First-principles data

crystal & space group & system & theory & remark & result & measured \\
\hline
ordered Hf$_{0.8}$Zr$_{0.2}$Se$_{2}$ & C2/m, no. 12 & two-dimensional crystal, 1-layer slab & MS2 & - & calculated smallest direct gap 1.461 eV & - \\
LaN$_{2}$OTa & P2$_{1}$/m, no. 11 & (010) face, film 5.8 angstroms in thickness & DFT (r2SCAN) & - & calculated smallest direct gap 2.717 eV & bulk LaN2OTa (alloy, Imma): band gap 2.0 eV (optical measurement) \\
BeTlBr3 & C2/m & (001) surface, 21.7 Å film & HISS+SOC & - & calculated smallest direct gap 4.771 eV & - \\
BaCdO$_{2}$ & Pnma, no. 62 & (001) face, film 17.9 angstroms in thickness & DFT (PBEsol) & - & calculated smallest direct gap 1.308 eV & - \\
MgS$_{2}$SeZn$_{2}$ & Imm2, no. 44 & (100) face, film 11.7 angstroms in thickness & DFT (PBEsol) & - & calculated smallest direct gap 2.302 eV & - \\
Bi$_{2}$O$_{6}$Se & Ccce, no. 68 & - & hybrid DFT (HSE06) & - & calculated smallest direct gap 3.601 eV & - \\
BiPSc$_{2}$ & P6$_{3}$/mmc, no. 194 & (11$\bar{2}$0) face, film 5.7 angstroms in thickness & hybrid DFT (HSE06) & - & calculated smallest direct gap 0.374 eV & - \\
F$_{6}$LaNaRb$_{2}$ & I4/m, no. 87 & - & HISS & - & calculated smallest direct gap 9.649 eV & - \\
BaZrF6 & Cmme & - & BEEF-vdW & - & calculated smallest direct gap 6.707 eV & - \\
RaAgSF & P4/nmm & - & hybrid DFT (HSE06) & - & calculated smallest direct gap 2.250 eV & - \\
Li$_{2}$O$_{4}$PbRb$_{2}$ & C2/m, no. 12 & - & HISS & - & calculated smallest direct gap 3.779 eV & - \\
Cd$_{3}$Se$_{3}$TeZn & Cm, no. 8 & (010) face, film 6.4 angstroms in thickness & hybrid DFT (HSE06) & - & calculated smallest direct gap 2.605 eV & - \\
LiRhSnZr & F$\bar{4}$3m, no. 216 & - & DFT (PBEsol) & - & calculated smallest direct gap 1.853 eV & - \\
Ca$_{2}$MgSe$_{3}$ & Immm, no. 71 & - & DFT (r2SCAN) & - & calculated smallest direct gap 3.206 eV & - \\
CdZnS2 & Pmc21 & - & hybrid DFT (HSE06) & - & calculated smallest direct gap 2.596 eV & - \\
Ba$_{2}$CI$_{2}$N$_{2}$ & C2/m, no. 12 & (010) face, film 4.7 angstroms in thickness & hybrid DFT (HSE06) & - & calculated smallest direct gap 4.272 eV & - \\
CdPb$_{3}$SeTe$_{3}$ & Amm2, no. 38 & (010) face, film 22.0 angstroms in thickness & hybrid DFT (HSE06) & doubtful: the cell's symmetry or starting geometry may have kept it from a lower structure & calculated smallest direct gap 1.059 eV & - \\
ordered Li$_{2}$S$_{0.5}$Se$_{0.5}$ & P4/mmm, no. 123 & (101) face, film 13.4 angstroms in thickness & vdW-DF2 & - & calculated smallest direct gap 2.978 eV & - \\
Hg$_{3}$SeTe$_{4}$Zn$_{2}$ & Imm2, no. 44 & - & DFT (r2SCAN) & doubtful: the gap is so narrow that the bands may be crossed or inverted & calculated smallest direct gap 0.128 eV & - \\
CdInSbSe & - & (11-20) film, about 9 Å thick (on the ordered crystal's own axes), with As for the outermost Sb & DFT (PBEsol) & - & calculated smallest direct gap 1.032 eV & - \\
AsBiCa$_{2}$Cd & Cmc2$_{1}$, no. 36 & (110) face, film 8.6 angstroms in thickness & N12 & - & calculated smallest direct gap 0.336 eV & - \\
SnSr$_{2}$ & Pnma, no. 62 & - & HSEsol & - & calculated smallest direct gap 0.577 eV & - \\
BiKSe$_{2}$ & R3m, no. 160 & (11$\bar{2}$0) face, film 8.4 angstroms in thickness & DFT (PBEsol) & - & calculated smallest direct gap 1.725 eV & bulk BiKSe2 (alloy, Fm-3m): band gap 0.84 eV (diffuse reflectance) \\
BiBr$_{6}$CsLi$_{2}$ & R$\bar{3}$, no. 148 & (11$\bar{2}$0) face, film 6.9 angstroms in thickness & hybrid DFT (HSE06) & - & calculated smallest direct gap 4.020 eV & - \\
AsO$_{6}$SbSr & P312, no. 149 & (11$\bar{2}$0) face, film 10.2 angstroms in thickness & DFT (PBEsol) & - & calculated smallest direct gap 2.392 eV & - \\
ordered WS$_{1.5}$Te$_{0.5}$ & Cm, no. 8 & two-dimensional crystal, 2 ML & HSE06+D3(BJ) & - & calculated smallest direct gap 1.073 eV & - \\
Ga$_{2}$O$_{7}$Si$_{2}$ & C2/m, no. 12 & (110) face, film 14.5 angstroms in thickness & TM & - & calculated smallest direct gap 3.406 eV & - \\
C$_{2}$SSc$_{4}$Se & P$\bar{6}$m2, no. 187 & (11$\bar{2}$0) face, film 8.6 angstroms in thickness & r2SCAN+SOC & - & calculated smallest direct gap 0.639 eV & - \\
Lu$_{2}$O$_{5}$Ti & Cmcm, no. 63 & (001) face, film 15.4 angstroms in thickness & hybrid DFT (HSE06) & - & calculated smallest direct gap 4.509 eV & - \\
Sb$_{6}$SeTe$_{8}$ & C2/m, no. 12 & two-dimensional crystal, 2 ML & HISS & - & calculated smallest direct gap 0.871 eV; hole mass (harmonic mean over directions) 0.794 m_e & - \\
Zr2Pt2AlBi intermetallic & I-42d & (110) facet, 4.5 Å slab & HISS+SOC & doubtful: the gap is so narrow that the bands may be crossed or inverted & calculated smallest direct gap 0.186 eV & - \\
S$_{6}$TiZr$_{2}$ & C2/m, no. 12 & two-dimensional crystal, 1-layer slab & rVV10 & - & calculated smallest direct gap 0.703 eV & - \\